r²SCAN+U run on monoclinic V2CoNiO7 (Cc) finished: bulk modulus K = 83 GPa
r2SCAN run on WC-type MoN (P-6m2) finished: bulk modulus K = 371 GPa [expt.: MoN (hexagonal delta, P63mc): bulk modulus 335 GPa (powder, synchrotron XRD in diamond-anvil cell)]
r2SCAN run on tetragonal RhMn2O6 (P42/mnm) finished: bulk modulus K = 259 GPa
r2SCAN run on tetragonal FeMn4 (I4/m) finished: bulk modulus K = 99 GPa
r2SCAN run on rhombohedral Fe6Mn2Ta (R-3) finished: bulk modulus K = 141 GPa
r2SCAN run on BaCuScS3 (Cmcm) finished: bulk modulus K = 65 GPa
r2SCAN run on Be2SiO4 (P21/m) finished: bulk modulus K = 70 GPa [expt.: Be2SiO4 (phenakite, R-3): bulk modulus 201 GPa (single crystal, isothermal, single-crystal XRD compression)]
r2SCAN run on tetragonal AlZn2AgO4 (I-42m) finished: bulk modulus K = 140 GPa
r2SCAN run on triclinic VAg2Cs4PS8 (P1) finished: bulk modulus K = 15 GPa
r2SCAN run on Mn3Al (P63/mmc) finished: bulk modulus K = 86 GPa
r2SCAN run on monoclinic B5C38N5 (Cm) finished: bulk modulus K = 142 GPa
r²SCAN+rVV10 run on triclinic LiAl(CO3)2·10H2O (P-1) finished: bulk modulus K = 25 GPa
r2SCAN run on hexagonal Zn4NiY (P-6m2) finished: bulk modulus K = 100 GPa
r2SCAN run on cubic Sc2Sr3Si3O12 (Ia-3d) finished: bulk modulus K = 140 GPa
PBEsol run on tetragonal Al3Be2Rh6Ni2Co3 (P4/mmm) finished: bulk modulus K = 225 GPa
r2SCAN run on trigonal Ti5Sc7Mg6S24 (P-3m1) finished: bulk modulus K = 78 GPa
r²SCAN+U run on monoclinic Li3Mn2C3O9F (Cc) finished: bulk modulus K = 68 GPa
r2SCAN run on rhombohedral MnTi7HfB18 (R3m) finished: bulk modulus K = 247 GPa
r²SCAN+U run on triclinic MoInO3 (P-1) finished: bulk modulus K = 152 GPa
r2SCAN run on thiospinel Zr2CuS4 finished: bulk modulus K = 95 GPa
r2SCAN run on ZrMn2GaGe (I4mm) finished: bulk modulus K = 104 GPa
r2SCAN run on MnGeO4 (P42/m) finished: bulk modulus K = 254 GPa
r2SCAN run on orthorhombic Ga2Co3Mn3 (Pmmm) finished: bulk modulus K = 103 GPa
r2SCAN run on LaCoC (P21/c) finished: bulk modulus K = 121 GPa
r²SCAN+rVV10 run on rhombohedral TlO3H3 (R-3) finished: bulk modulus K = 73 GPa
r2SCAN run on tetragonal CdNaAs (P4/nmm) finished: bulk modulus K = 37 GPa
r2SCAN run on tetragonal CoGeS3 (P42/mnm) finished: bulk modulus K = 31 GPa
r2SCAN run on orthorhombic Ni4Ti7SiB12 (Pmmm) finished: bulk modulus K = 238 GPa
r²SCAN+rVV10 run on orthorhombic Al3BiTe3 (C2221) finished: bulk modulus K = 33 GPa
r2SCAN run on orthorhombic KCO3 (P21212) finished: bulk modulus K = 27 GPa
r²SCAN+U run on orthorhombic ZnCuO2 (Pnnm) finished: bulk modulus K = 109 GPa
r2SCAN run on orthorhombic Pd2V (Immm) finished: bulk modulus K = 178 GPa